Simulation summary

PET-OMat-S (machine-learned potential) run on CsZnInCl6 (space group #149) finished: bulk modulus = 16 GPa
PBEsol run on V2Ru2Ga (space group #63) finished: volume = 13.2 Å³/atom
PBEsol run on TiCoPtCu (space group #47) finished: lattice constant a = 3.513 Å, lattice constant b = 3.711 Å, lattice constant c = 3.896 Å
rVV10 run on WSSe (space group #62), two-dimensional (2D) nanosheet, thickness of 2 layers finished: calculated band gap = 1.26 eV; vs measured: WSSe (P3m1): optical gap = 1.89 eV (film, 1 layer, 4 K, reflectance contrast and photoluminescence)
HSE06 run on K3BP2 (space group #15) finished: energy of formation = -0.44 eV/atom
r2SCAN+rVV10 run on Sc2As (space group #189) (remark: doubtful: it includes the strain energy of another functional's geometry) finished: energy of formation = -1.10 eV/atom
HSE12s run on Ti3Cu2Ga (space group #123) finished: density of states within about 0.2 eV of the Fermi level = 0.804 states/eV per atom
r2SCAN+D3(BJ) run on ZrSn3S7Se (space group Pm) (remark: doubtful) finished: hole mass (harmonic mean over directions) = 0.496 m_e
HSE06 run on ZnAlNO (space group #29), carbon dopant on a nitrogen site (C_N), 1 out of 8 finished: calculated widest gap near the Fermi level = 1.715 eV, calculated gap between filled and empty levels = 1.715 eV, net spin moment of the cell = 1 μB, largest spin moment on one atom = 0.458 μB
PBEsol run on stannite-type CuZn2InS4 finished: volume = 20.0 Å³/atom
HSE12 run on (010)-oriented Zn3Se2Te surface (space group #9), 18.4 Å thick film (remark: doubtful: it includes the strain energy of another functional's geometry) finished: surface energy = 0.31 J/m2
HSE12s run on MnCo2Sn (space group #123) finished: density of states within about 0.4 eV of the Fermi level = 0.405 states/eV per atom, spin polarisation near the Fermi level = -46.69 %, largest spin moment on one atom = 4.022 μB; vs measured: MnCo2Sn (L2_1, Fm-3m): ordered moment = 3.6 μB (for Mn)
PBEsol run on φ-Mn3Al10, rhenium dopant on a manganese site (Re_Mn), 1 out of 6 finished: substitution energy = 0.15 eV
GAM run on TiTa4W5 (space group P4/mmm) (remark: doubtful: it includes the strain energy of another functional's geometry) finished: energy of formation = 0.00 eV/atom
PBEsol run on BeCd2ZnS4 (space group R3m) finished: static permittivity = 9.7
r2SCAN+rVV10 run on WCo4Al (space group #164) finished: density of states within about 0.4 eV of the Fermi level = 0.937 states/eV per atom, spin polarisation near the Fermi level = -40.31 %, largest spin moment on one atom = 1.841 μB
r2SCAN run on AcZnPO (space group P4/nmm), (100) surface, 6.1 Å film finished: surface energy = 1.01 J/m2
vdW-DF3-opt1 run on Ca2PtP, slab cut parallel to the (010) plane, ca. 9 Å thick, in the ordered crystal's own setting, outermost Ca sites occupied by Sr finished: density of states within about 0.2 eV of the Fermi level = 0.458 states/eV per atom
r2SCAN run on zinc-blende CdTe (space group F-43m), Na substituting for Cd, 1 in 16 finished: lattice constant a = 6.572 Å, mean distance from the doped site to its 4 nearest neighbours = 2.966 Å, change in volume per atom = 0.656 %
HISS run on (001)-oriented Ru4Ni surface (space group #71), 13.1 Å thick film finished: calculated band gap = 0.00 eV
r2SCAN run on InGaAs2 (space group #21), neutral indium-on-arsenic antisite (In_As) (site 2 of 2), 24 atoms per supercell (remark: doubtful: the moment doesn't fit the electron count, so bands are partly filled on this k-mesh) finished: calculated gap between filled and empty levels = 0.000 eV
LDA run on Hf4NbS10 (space group #12), chlorine dopant on a sulfur site (Cl_S) (site 3 of 5), 1 out of 30 (remark: doubtful: the cells may differ in a second way, such as a distortion that only some of them made, so their differences needn't come from the stated change) finished: density of states within about 0.4 eV of the Fermi level = 0.232 states/eV per atom
PBEsol run on Pd5Sn, slab cut parallel to the (110) plane, ~9 Å thick ({111} of the parent cubic lattice) finished: work function = 5.07 eV
r2SCAN run on HgPbTe2 (space group #123) finished: density = 8.661 g/cm³, mean distance to the nearest neighbour = 3.164 Å, mean distance from Pb to its 6 nearest neighbours = 3.167 Å, mean distance from Hg to its 6 nearest neighbours = 3.167 Å
HSE06 run on Ti4CrAlC2 (space group #187) (remark: doubtful: it includes the strain energy of another functional's geometry) finished: energy of formation = -0.58 eV/atom
PBEsol run on Cd6ZnHg3Se2Te8 (space group #6) finished: density = 6.463 g/cm³, mean distance to the nearest neighbour = 2.722 Å, lattice constant a = 7.807 Å, lattice constant b = 4.510 Å, lattice constant c = 18.58 Å, β of the conventional cell = 98.07 °
r2SCAN+SOC run on (10-10)-oriented C14 YRu2 surface, 13.5 Å thick film (remark: doubtful: it includes the strain energy of another functional's geometry) finished: surface energy = 1.98 J/m2
HSE06 run on (100)-oriented famatinite-type InGa3N4 surface, 4.6 Å thick film finished: electron affinity = 3.87 eV
r2SCAN run on Ti2Rh2Ni2GaAl (space group #115), neutral missing gallium atom (v_Ga), relative to the pure elements, supercell of 32 atoms finished: defect formation energy = 2.53 eV
SevenNet-0 (machine-learned potential) run on TiRh7 (space group #225), neutral rhodium-on-titanium antisite (Rh_Ti), supercell of 32 atoms, under titanium-rich conditions finished: defect formation energy = 3.26 eV
PBEsol run on Ga4P3Sb (space group Cm), (010) surface, 4.0 Å film finished: calculated smallest direct gap = 1.760 eV
HISS run on Nb2Mo4IrRh (space group Pm) finished: density of states within about 0.4 eV of the Fermi level = 0.721 states/eV per atom